First-principles data

At the r2SCAN+rVV10 level, Sn2(PO4)Cl (space group P21) shows a magnetic moment per atom of 0.00 μB/atom.
At the DFT (r2SCAN) level, Zr₃O₂ (space group Ama2, orthorhombic) shows an average volume per atom of 15.2 Å^3/atom.
At the r2SCAN+rVV10 level, TiNi₃Te₅ (space group P2₁/m, monoclinic) (remark: the magnetic order is undecided) shows a magnetic moment per atom of 0.04 μB/atom.
According to DFT (r2SCAN), Zn₂NiCo₂Y (space group Cmmm, orthorhombic) has a noncollinear (NCL) energy gain ΔE vs. the lowest collinear (CL) state of 0.0 meV per magnetic atom, a stabilisation energy of non-collinear magnetic order at fixed crystal structure of 0.0 meV per magnetic atom, an energy lowering from the most stable planar or collinear to a non-coplanar spin structure of 0.0 meV per magnetic atom, a stabilisation energy of the lowest-energy order found (collinear or non-collinear) with respect to the candidate's own magnetic order of 0.0 meV per magnetic atom, a net magnetization per magnetic atom after relaxation of the spin directions of 0.00 Bohr magnetons and a magnetisation with non-collinear order allowed of 0.00 T.
At the r2SCAN+U level, YPtCrO5 (space group Pbam) shows an average volume per atom of 11.4 Å^3/atom.
According to DD-RSH-CAM with spin-orbit coupling, ZnAl₂Se₄ (zinc aluminum selenide) (space group C2/m, monoclinic) has a computed electronic band gap of 2.07 eV. In experiments on ZnAl2Se4 (I-4), the band gap is 3.52 eV (at 13 K, by optical spectroscopy, on a single crystal).
At the DFT (r2SCAN) level, Ga₇Ge₂ (space group P2/m, monoclinic) shows a magnetic moment per atom of 0.00 μB/atom.
According to r2SCAN+rVV10, BiLaSbO₆ (space group P2₁/c, monoclinic) has a mass density of 7.09 g/cc, an E_hull (compound itself excluded from the hull) of 28 meV/atom and a cohesive energy of 5.09 eV atom⁻¹.
At the DFT (r2SCAN) level, Sr₅GeP₂ (space group I4̄, tetragonal) (spin-restricted) shows a computed electronic band gap of 0.00 eV.
At the r2SCAN+DMFT at 600 K with a fixed double counting level, L10 NiFe (space group P4/mmm, tetragonal) shows a proportion of states on the magnetic ions at the poorer edge of the DMFT band gap, defined as 0 if the gap is absent or set by a broad band of 0.00 % and a site-averaged persistent magnetic moment μ_Fe in DMFT of 2.00 Bohr magnetons.
According to DFT (r2SCAN), GaCoMn₂ (space group P4/mmm, tetragonal) has a magnetic moment per atom of 2.08 μB/atom. As measured, GaCoMn2 (F-43m) has a net moment of 0.512 μB/atom (at 2 K, by magnetometry, on a single crystal).
According to r2SCAN+rVV10, Ti(CO3)2 (space group Pa-3) has a mass density of 2.66 g/cc, an E_hull (compound itself excluded from the hull) of 38 meV/atom and a cohesive energy of 6.17 eV atom⁻¹.
According to hybrid DFT (HSE06), IrTh₃O₄H₅ (space group P4/mbm, tetragonal) has a computed electronic band gap of 0.82 eV.
According to DFT (r2SCAN), MoSi₃ (space group P2₁/m, monoclinic) has an average volume per atom of 15.0 Å^3/atom.
According to r2SCAN+rVV10, AuTh₄As₃ (space group Pm3̄m, cubic) has an average volume per atom of 27.3 Å^3/atom.
At the r2SCAN+rVV10 level, Cu₃Ge₂Sb₅ (space group P4/mmm, tetragonal) shows a formation energy of 0.27 eV atom⁻¹.